Simulation summary

r²SCAN predicts that Al$_{2}$O$_{9}$Y$_{4}$ [P2$_{1}$/c, no. 14] has an atomic volume of 13.6 Å^3/atom. Experiment gives it a volume of 13.60 Å³/atom (293 K, diffraction).

HSE06 gives Hf$_{3}$N$_{5}$Nb$_{5}$O$_{15}$Ti$_{2}$ [P2$_{1}$, no. 4] an atomic volume of 10.7 Å^3/atom.

r2SCAN+rVV10 predicts that Li$_{2}$Te [P6$_{3}$/mmc, no. 194] has an atomic volume of 22.8 Å^3/atom. Experiment gives Li2Te (Fm-3m) a volume of 22.93 Å³/atom (diffraction).

r²SCAN gives TiV9W2Si4 [P-4m2] an atomic volume of 13.3 Å^3/atom.